DFT results

With hybrid DFT (HSE06), we obtain for TiVO4 (No. 113) (-3% uniaxial deformation along [001]) a net magnetic moment μ of 0.2 μ_B/atom. Calculations on Fe2PCl (P4mm) (-2% uniaxial strain along [110]) with DFT (LDA) yield a net magnetic moment μ of 1.1 μ_B/atom. With LAK, we obtain for RhCo3 (P-6m2) (at 20 GPa) a net magnetic moment μ of 0.0 μ_B/atom. Calculations on Mn2Co2N (No. 65) (+1.5% strain along the [100] axis, no transverse cell relaxation) with DFT (PBEsol) yield a net magnetic moment μ of 1.4 μ_B/atom. Calculations on CuCoNiAl (No. 216) with DFT (PBE) (remark: not the ground state) yield a net magnetic moment μ of 0.3 μ_B/atom. Calculations on Mn2PCl (P3m1) with DFT (r2SCAN) (remark: not the ground state) yield a net magnetic moment μ of 1.7 μ_B/atom. With revTPSS, we obtain for La2RuAlO6 (No. 87) (biaxial ε∥ = +1%, (001) plane) a net magnetic moment μ of 0.1 μ_B/atom. With LAK, we obtain for Mn2HfTiO6 (No. 146) a net magnetic moment μ of 0.0 μ_B/atom. With AM05, we obtain for Ni (Fm-3m) (spins ferromagnetic) a net magnetic moment μ of 0.6 μ_B/atom. When Ni (Fm-3m) is measured, the saturation moment per atom is 0.616 μB. With DFT (r2SCAN), we obtain for Cr3NbO7 (No. 2) a net magnetic moment μ of 0.8 μ_B/atom. Calculations on FeCo2O4 (No. 74) with PBE+U yield a net magnetic moment μ of 0.3 μ_B/atom. As measured, FeCo2O4 (spinel, Fd-3m) has a saturation moment per atom of 0.143 μB. With DFT (PBE), we obtain for Heusler TiCo2Sn (under 3 GPa) a net magnetic moment μ of 0.5 μ_B/atom. Experiment gives TiCo2Sn (L2_1 Heusler, Fm-3m) at ambient pressure a saturation moment per atom of 0.5 μB. Calculations on CrTiNbN3 (No. 164) (ordered P-3m1 structure with 0% unlike-atom pairs) with MS2 yield a net magnetic moment μ of 0.4 μ_B/atom. Calculations on HfNbTi2O8 (No. 89) with DFT (PBE) yield a net magnetic moment μ of 0.1 μ_B/atom. With DFT (PBE), we obtain for RbScCuN2 (No. 115) (sheared by +1.8% between the [100] and [001] axes) a net magnetic moment μ of 0.1 μ_B/atom. With DFT (PBEsol), we obtain for distorted inverse spinel LiCuVO4 (biaxial ε∥ = -1.5%, (010) plane) a net magnetic moment μ of 0.1 μ_B/atom. When unstrained LiCuVO4 (Imma) is measured, the saturation moment per atom is 0.1643 μB (single crystal, in a saturating field, along c, 1.3 K, pulsed-field magnetisation). Calculations on Li2Mn2CoO8 (C2/m) (+2% biaxial strain in the (001) plane, other dimensions held) with DFT (PBEsol) (remark: doubtful) yield a net magnetic moment μ of 0.2 μ_B/atom. Calculations on MnCoPt3Ni3 (No. 115) (biaxial ε∥ = -1.5%, (001) plane) with DFT (PBEsol) yield a net magnetic moment μ of 0.0 μ_B/atom. With DFT (LDA), we obtain for MnFeGe2 (No. 4) (+0.8% uniaxial deformation along [100]) a net magnetic moment μ of 0.7 μ_B/atom. Calculations on FeN (No. 139) with r²SCAN+rVV10 yield a net magnetic moment μ of 0.0 μ_B/atom. With hybrid DFT (HSE06), we obtain for Na2CoGeO4 (No. 31) (ferromagnetic configuration) a net magnetic moment μ of 0.4 μ_B/atom. With DFT (LDA), we obtain for MnVO4 (No. 65) (biaxial ε∥ = +2%, (001) plane) a net magnetic moment μ of 0.5 μ_B/atom. With WC, we obtain for NiAs-type CrSb a net magnetic moment μ of 1.4 μ_B/atom. Calculations on CoAg3 (No. 25) (+3% strain along the [100] axis, no transverse cell relaxation) with DFT (PBEsol) yield a net magnetic moment μ of 0.4 μ_B/atom.